DFT results

compound	symmetry	system	method	remark	result	measured
TaNbRu3	I4mm, No. 107	-	r2SCAN meta-GGA	-	calculated electronic band gap 0.00 eV	-
Ti3CoPt2Si3	P3m1	-	MACE-MPA-0 (machine-learned potential)	-	V/N 16.5 Å3/atom	-
GaCoF6	R-3	+1.5% uniaxial strain along [0001], other dimensions held	v2-sregTM	-	near-E_F spin polarization -99.99 %; maximum spin magnetic moment on a single atom 3.194 Bohr magnetons	-
Fe9Ge	C2/m, No. 12	ε_[001] = +0.8%, uniaxial	DFT (PBEsol)	doubtful	density of states within about 0.2 eV of the Fermi energy 0.814 states/eV per atom	-
RbLiPtF6	P312, No. 149	-	HSE06 hybrid DFT	-	calculated lowest direct band-gap energy E_dir 5.053 eV	-
CH6BF4N3	R3m, No. 160	under 3 GPa pressure	r2SCAN+D3(BJ)	-	V/N 7.8 Å3/atom	CH6BF4N3 (R3m) at ambient pressure: volume 9.73 Å³/atom (diffraction)
Na2ZnBr4	Cmmm, No. 65	-	HSE06 hybrid DFT	-	calculated electronic band gap 4.48 eV	-
UNi2P2	I4/mmm, No. 139	ε_[110] = +2.25%, uniaxial	PBEsol+SOC	-	net magnetic moment μ 0.29 μ_B/atom	-